Simulation summary

SevenNet-l3i5 (machine-learned potential) gives a neutral Zr vacancy (8-fold site) in ordered Zr0.75Ti0.25O2 [I-42m, No. 121] (24 atoms per supercell, pure elements as reference) a formation energy of 15.5 eV. PBE predicts that ordered Hf0.5Ti0.5N(110) surface [P4/mmm, No. 123] (8.8 Å thick) has a surface energy γ of 1.4 J m⁻². Measurements on Mg0.5Zn0.5O (alloy, P63mc) find a band gap of 4.5 eV (film). HSE06@PBE gives ordered Mg0.5Zn0.5O(100) surface [Pmn21, No. 31] (9.9 Å thick) a calculated minimum direct band gap of 3.817 eV. PET-OMat-S (machine-learned potential) gives Co2HfSi2(100) surface [I4/mmm, No. 139] (7.4 Å thick) a surface energy γ of 2.5 J m⁻². LDA gives bcc niobium(110) surface (6.9 Å thick) an avg. NN distance r_NN of 2.762 Å, a geometric slab thickness excluding atomic radii of 4.475 Å and a separation of the closest pair of atoms of 2.762 Å. HSE06@PBE predicts that HgMg5SSe3Te2 [Cm, No. 8] has a calculated E_gap of 2.2 eV. PBEsol gives the (100) surface of rutile VO2 [P42/mnm] (11.4 Å film) (remark: doubtful) a D(E) averaged from about 0.2 eV below to about 0.2 eV above E_F of 0.670 states/eV per atom. SCAN gives Pb5Sb [R32] a D(E) averaged from about 0.4 eV below to about 0.4 eV above E_F of 0.525 states/eV per atom. PET-OMAD-S (machine-learned potential) predicts that Cu2ZrWO6 [R-3] (remark: without LO-TO splitting) has a highest Γ-point phonon frequency of 790 cm⁻¹. PBEsol gives the neutral H interstitial in C (carbon) [I41/amd, No. 141] (32-atom simulation cell, -1% equibiaxial strain parallel to (001)) a largest host-atom relaxation distance of 0.358 Å. PBE gives La2MgO6Ti(010) surface [P21/c, No. 14] (11.1 Å thick) an electron affinity χ of 2.8 eV. MACE-MPA-0 (machine-learned potential) predicts that a neutral Cd-on-Hg antisite defect in Cd2HgSeTe2 [P3m1, No. 156] (24 atoms per supercell, pure elements as reference) has a formation energy of -0.6 eV. PBEsol gives a neutral Pd interstitial in ordered Zr0.5Ti0.5PdSi2 [Pm, No. 6] (simulation box of 32 atoms) (remark: doubtful: the cell, or its vacuum, may be too small for this result) a largest host-atom relaxation distance of 1.714 Å. PBEsol predicts that a neutral C vacancy (4-fold site) in C2SiTa [P63mc, No. 186] (simulation box of 32 atoms) has an average outward breathing displacement of the defect's nearest neighbours of -0.024 Å and a largest host-atom relaxation distance of 0.449 Å. PBE gives C3HfNbW2 [R3m, No. 160] a D(E) averaged from about 0.2 eV below to about 0.2 eV above E_F of 0.247 states/eV per atom. PBE+D3 gives the (0001) surface plane of K3P (potassium phosphide) [P63/mmc, No. 194] (10.1 Å thick) a calculated minimum direct band gap of 0.354 eV.